Simulation summary

Crystal  Space group  System  experiment  Theory  Remark  Calculated E_gap [eV]
orthorhombic ZnSrOTe  Cmc2_1  (100) facet, t_film = 6.4 Å  -  HISS  -  3.49
tetragonal Zr2LaKO6  I-42m  -  -  PBEsol  -  3.74
rhombohedral Ir6Ta7  R-3m  -  -  HSE06  -  0.00
ZrNi5Al4  P4/mmm  (110) surface, 6.1 Å film  -  HSE06  -  0.00
rhombohedral WLi2NaO3F3  R3  -  -  HSE06  -  5.86
V12As3P  Fm-3  -  -  PBEsol  -  0.00
tetragonal AlIr2W  P4/mmm  -  -  HSE06  -  0.00
monoclinic Pd7Sc3  C2/m  (100) facet, t_film = 21.1 Å  -  r2SCAN  -  0.00
AgSc4Mg  -  (101)-oriented film, thickness of about 13 Å, with substitution of the outermost Sc by Y  -  PBEsol+SOC  -  0.00
rhombohedral TaHfCN  R-3m  (11-20) facet, t_film = 7.9 Å  -  r2SCAN  -  0.00
monoclinic AlCu2Co  C2/m  (010) facet, t_film = 6.7 Å  -  PBEsol  -  0.00
Hf2PdSi2  Immm  -  -  HSE06  -  0.00
monoclinic AgAsO3  C2/m  -  -  HISS  -  2.69
rhombohedral Sr2TeBr2  R-3m  2D sheet, 3 ML  -  HSEsol+SOC  doubtful: the result may owe much to the strain of another method's geometry  3.38
trigonal Sc2C  P-3m1  (11-20) facet, t_film = 6.6 Å  -  HSEsol  -  0.00
tetragonal PuOI  P4/nmm  2D sheet, 1L nanosheet  -  rev-vdW-DF2  doubtful  0.00
orthorhombic Ca2PF  Pmmn  -  -  r2SCAN  -  1.45
triclinic NbTaTl2O2Br8  P1  -  -  r2SCAN+rVV10  -  1.35
hexagonal AuSrP  P-6m2  (11-20) facet, t_film = 6.4 Å  -  vdW-DF2  -  0.00
orthorhombic Zn2Sr4La3Ba  Amm2  -  -  PBEsol  -  0.00
MgZn3Se2S2  Cmm2  -  -  PBEsol+D3  -  1.96
tetragonal FeLaSi3  I4mm  -  -  PBEsol+DMFT  -  0.00
cubic diamond (C)  -  (111) facet, 4.1 Å slab, dangling bonds saturated with H  bulk C (diamond, Fd-3m): band gap = 5.5 eV (bulk)  HSE06  -  3.89
tetragonal VNb2Si2  P4/mbm  (101) facet, t_film = 12.4 Å  -  rev-vdW-DF2  -  0.00
trigonal GaMnInF6  P312  (11-20) facet, t_film = 8.1 Å  -  PBEsol  -  2.23
hexagonal Nb2YB6  P6/mmm  -  -  HSE06  -  0.00
Pd3AgTe  P21/m  -  -  OFR2  -  0.00
hexagonal Rh3Cr  P-6m2  (11-20) facet, t_film = 5.3 Å  -  r2SCAN+rVV10  -  0.00
BaCdO2  Pnma  (001) surface, 6.0 Å film  -  HSE06  -  3.06
cubic MgO2  Pa-3  -  MgO2 (Pa-3): optical gap = 4.41 eV (nanostructure, UV-Vis absorption)  HISS  -  7.79
tetragonal W8Nb  I4/mmm  -  -  HSE12  -  0.00
cubic Rh2ZrSc  Fm-3m  -  -  HSEsol  -  0.00